B2 AuZn (space group Pm-3m), +1.6% biaxial strain in the (001) plane
functional: DFT (PBEsol)
mass per unit volume: 14.17 g/cm³
mean nearest-neighbour (NN) spacing: 2.714 Å
shortest Zn–neighbor distance in the first coordination shell: 2.714 Å
distance from Zn to its farthest first-shell neighbor: 2.714 Å
out-of-plane strain normal to (001): -2.735 %

Al2SbAs (space group P-4m2)
functional: DFT (PBEsol)
mass per unit volume: 4.002 g/cm³
mean nearest-neighbour (NN) spacing: 2.534 Å
As–neighbour distance averaged over the 4 closest atoms: 2.501 Å
Sb–neighbour distance averaged over the 4 closest atoms: 2.633 Å

MgHgSe$_{2}$ (space group #156)
functional: DFT (r2SCAN)
mass per unit volume: 5.692 g/cm³
mean nearest-neighbour (NN) spacing: 2.608 Å
unit-cell parameter a: 4.301 Å
cell length c: 6.972 Å
avg. NN distance at the Mg site (4 neighbors): 2.588 Å

PbSnSe2 (space group R-3m)
functional: DFT (PBEsol)
mass per unit volume: 7.341 g/cm³
mean nearest-neighbour (NN) spacing: 2.997 Å
unit-cell parameter a: 4.260 Å
cell length c: 20.89 Å
avg. NN distance at the Sn site (6 neighbors): 2.981 Å

AuAg (space group P4/mmm)
functional: DFT (PBEsol)
mass per unit volume: 15.11 g/cm³
mean nearest-neighbour (NN) spacing: 2.854 Å
unit-cell parameter a: 2.854 Å
cell length c: 4.115 Å
avg. NN distance at the Ag site (12 neighbors): 2.872 Å

cubic ZnS
functional: DFT (PBEsol)
mass per unit volume: 4.226 g/cm³
mean nearest-neighbour (NN) spacing: 2.317 Å
unit-cell parameter a: 5.350 Å
avg. NN distance at the Zn site (4 neighbors): 2.317 Å
lab value: density = 4.09 g/cm³ (α, cubic, 293 K), a = 5.41 Å (cubic (c-ZnS))

ScNi2In (space group Fm-3m)
functional: DFT (PBEsol)
mass per unit volume: 7.775 g/cm³
mean nearest-neighbour (NN) spacing: 2.679 Å
unit-cell parameter a: 6.186 Å
avg. NN distance at the Sc site (8 neighbors): 2.679 Å

Rb$_{3}$W (space group #225)
functional: DFT (PBEsol)
mass per unit volume: 4.532 g/cm³
mean nearest-neighbour (NN) spacing: 3.742 Å
unit-cell parameter a: 8.641 Å
Rb–neighbour distance averaged over the 8 closest atoms: 3.742 Å
W–neighbour distance averaged over the 8 closest atoms: 3.742 Å

Ba$_{3}$SrO$_{4}$ (space group #221)
functional: DFT (PBEsol)
mass per unit volume: 5.900 g/cm³
mean nearest-neighbour (NN) spacing: 2.707 Å
unit-cell parameter a: 5.413 Å
Sr–neighbour distance averaged over the 6 closest atoms: 2.707 Å
Ba–neighbour distance averaged over the 6 closest atoms: 2.707 Å

GaAlP$_{2}$ (space group #115)
functional: DFT (PBEsol)
mass per unit volume: 3.245 g/cm³
mean nearest-neighbour (NN) spacing: 2.362 Å
unit-cell parameter a: 3.859 Å
cell length c: 5.452 Å
avg. NN distance at the P site (4 neighbors): 2.362 Å

rock-salt CsF (space group #225), (001)-plane biaxial strain: -1%
functional: DFT (r2SCAN)
mass per unit volume: 4.708 g/cm³
mean nearest-neighbour (NN) spacing: 2.977 Å
shortest F–neighbor distance in the first coordination shell: 2.977 Å
distance from F to its farthest first-shell neighbor: 3.023 Å
out-of-plane strain normal to (001): 0.519 %
lab value: unstrained CsF (Fm-3m): density = 4.64 g/cm³ (single crystal)

villiaumite (NaF), uniaxial strain ε = -1% along [110]
functional: DFT (PBEsol)
mass per unit volume: 2.819 g/cm³
mean nearest-neighbour (NN) spacing: 2.309 Å
shortest F–neighbor distance in the first coordination shell: 2.309 Å
distance from F to its farthest first-shell neighbor: 2.319 Å
mean transverse strain ε$_{trans}$: 0.258 %
lab value: unstrained NaF (Fm-3m): density = 2.806 g/cm³

TiRhAl2 (space group P-6m2)
functional: DFT (PBEsol)
mass per unit volume: 5.646 g/cm³
mean nearest-neighbour (NN) spacing: 2.605 Å
unit-cell parameter a: 2.885 Å
cell length c: 8.355 Å
avg. NN distance at the Rh site (12 neighbors): 2.711 Å

ReP2 (space group P63/mmc)
functional: DFT (PBEsol)
mass per unit volume: 8.916 g/cm³
mean nearest-neighbour (NN) spacing: 2.408 Å
unit-cell parameter a: 3.762 Å
cell length c: 7.541 Å
avg. NN distance at the P site (3 neighbors): 2.442 Å
lab value: ReP2 (cubic): density = 8.83 g/cm³

Hf2Si (space group I4/mcm)
functional: DFT (PBEsol)
mass per unit volume: 11.73 g/cm³
mean nearest-neighbour (NN) spacing: 2.706 Å
unit-cell parameter a: 6.507 Å
cell length c: 5.150 Å
avg. NN distance at the Hf site (15 neighbors): 3.146 Å
lab value: density = 11.7 g/cm³ (C16, X-ray density), a = 6.553, c = 5.186 Å (Al2Cu type)

SiSe2 (space group P41212)
functional: DFT (PBEsol)
mass per unit volume: 4.088 g/cm³
mean nearest-neighbour (NN) spacing: 2.276 Å
unit-cell parameter a: 6.005 Å
cell length c: 8.381 Å
avg. NN distance at the Se site (2 neighbors): 2.299 Å
lab value: SiSe2 (Ibam): density = 3.65 g/cm³

Cu3Ir (space group Pm-3m)
functional: DFT (PBEsol)
mass per unit volume: 13.12 g/cm³
mean nearest-neighbour (NN) spacing: 2.578 Å
unit-cell parameter a: 3.646 Å
Ir–neighbour distance averaged over the 12 closest atoms: 2.578 Å
Cu–neighbour distance averaged over the 12 closest atoms: 2.578 Å

InBP$_{2}$ (space group #115)
functional: DFT (PBEsol)
mass per unit volume: 4.447 g/cm³
mean nearest-neighbour (NN) spacing: 2.165 Å
In–neighbour distance averaged over the 4 closest atoms: 2.481 Å
B–neighbour distance averaged over the 4 closest atoms: 2.060 Å

LaIn$_{3}$ (space group #221)
functional: DFT (PBEsol)
mass per unit volume: 7.714 g/cm³
mean nearest-neighbour (NN) spacing: 3.326 Å
unit-cell parameter a: 4.703 Å
avg. NN distance at the La site (12 neighbors): 3.326 Å
lab value: a = 4.739 Å

Ru3Rh (space group P-6m2)
functional: DFT (PBEsol)
mass per unit volume: 12.61 g/cm³
mean nearest-neighbour (NN) spacing: 2.621 Å
unit-cell parameter a: 2.691 Å
cell length c: 8.524 Å
avg. NN distance at the Rh site (12 neighbors): 2.681 Å

rock-salt BaTe (space group #225), (110)-plane biaxial strain: -2%
functional: DFT (PBEsol)
mass per unit volume: 5.376 g/cm³
mean nearest-neighbour (NN) spacing: 3.405 Å
shortest Te–neighbor distance in the first coordination shell: 3.405 Å
distance from Te to its farthest first-shell neighbor: 3.467 Å
out-of-plane strain normal to (110): 1.562 %
lab value: unstrained BaTe (Fm-3m): density = 5.13 g/cm³ (298 K)

TaMo3 (space group Cmmm)
functional: DFT (PBEsol)
mass per unit volume: 12.29 g/cm³
mean nearest-neighbour (NN) spacing: 2.703 Å
unit-cell parameter a: 3.159 Å
cell length b: 4.506 Å
cell length c: 8.902 Å
avg. NN distance at the Ta site (8 neighbors): 2.761 Å

TiMoCu$_{2}$ (space group #99)
functional: DFT (PBEsol)
mass per unit volume: 8.245 g/cm³
mean nearest-neighbour (NN) spacing: 2.587 Å
unit-cell parameter a: 3.142 Å
cell length c: 5.528 Å
avg. NN distance at the Mo site (10 neighbors): 2.667 Å

scheelite-type BaWO$_{4}$
functional: DFT (PBEsol)
mass per unit volume: 6.481 g/cm³
mean nearest-neighbour (NN) spacing: 1.948 Å
unit-cell parameter a: 5.614 Å
cell length c: 12.53 Å
Ba–neighbour distance averaged over the 8 closest atoms: 2.732 Å
lab value: density = 6.35 g/cm³ (tetragonal), a = 5.614, c = 12.715 Å (tetragonal)

TiNbN2 (space group P-6m2)
functional: DFT (PBEsol)
mass per unit volume: 6.941 g/cm³
mean nearest-neighbour (NN) spacing: 2.164 Å
unit-cell parameter a: 2.906 Å
cell length c: 5.520 Å
avg. NN distance at the Ti site (6 neighbors): 2.156 Å

TiTa3Al2C2 (space group P3m1)
functional: DFT (PBEsol)
mass per unit volume: 9.941 g/cm³
mean nearest-neighbour (NN) spacing: 2.316 Å
unit-cell parameter a: 3.054 Å
cell length c: 13.83 Å
avg. NN distance at the Ta site (3 neighbors): 2.165 Å

TiCl$_{2}$ (space group #225)
functional: DFT (PBEsol)
mass per unit volume: 3.445 g/cm³
mean nearest-neighbour (NN) spacing: 2.649 Å
unit-cell parameter a: 6.118 Å
avg. NN distance at the Cl site (10 neighbors): 2.895 Å
lab value: TiCl2 (P-3m1): density = 3.13 g/cm³ (298 K, printed as relative density)

Ga$_{2}$PAs (space group #156)
functional: DFT (PBEsol)
mass per unit volume: 4.775 g/cm³
mean nearest-neighbour (NN) spacing: 2.382 Å
unit-cell parameter a: 3.909 Å
cell length c: 6.448 Å
avg. NN distance at the Ga site (4 neighbors): 2.402 Å

hcp Sc
functional: DFT (PBEsol)
mass per unit volume: 3.157 g/cm³
mean nearest-neighbour (NN) spacing: 3.168 Å
unit-cell parameter a: 3.279 Å
cell length c: 5.080 Å
avg. NN distance at the Sc site (12 neighbors): 3.223 Å
lab value: density = 3 g/cm³ (hcp), a = 3.309, c = 5.268 Å (hexagonal close packed, 298 K, average of several determinations)

rock-salt LiCl (space group #225)
functional: DFT (PBEsol)
mass per unit volume: 2.170 g/cm³
mean nearest-neighbour (NN) spacing: 2.531 Å
unit-cell parameter a: 5.063 Å
avg. NN distance at the Cl site (6 neighbors): 2.531 Å
lab value: density = 2.1 g/cm³ (298 K), a = 5.13 Å (rock-salt (B1), 298 K)

cubic Laves phase LaPt$_{2}$
functional: DFT (PBEsol)
mass per unit volume: 15.13 g/cm³
mean nearest-neighbour (NN) spacing: 2.895 Å
unit-cell parameter a: 7.744 Å
avg. NN distance at the La site (16 neighbors): 3.246 Å
lab value: a = 7.776 Å (C15)

zinc-blende ZnSe (space group F-43m), +1% uniaxial strain along [001]
functional: DFT (PBEsol)
mass per unit volume: 5.336 g/cm³
mean nearest-neighbour (NN) spacing: 2.444 Å
shortest Zn–neighbor distance in the first coordination shell: 2.444 Å
distance from Zn to its farthest first-shell neighbor: 2.444 Å
mean transverse strain ε$_{trans}$: -0.369 %
lab value: unstrained ZnSe (F-43m): density = 5.27 g/cm³ (Irtran 4)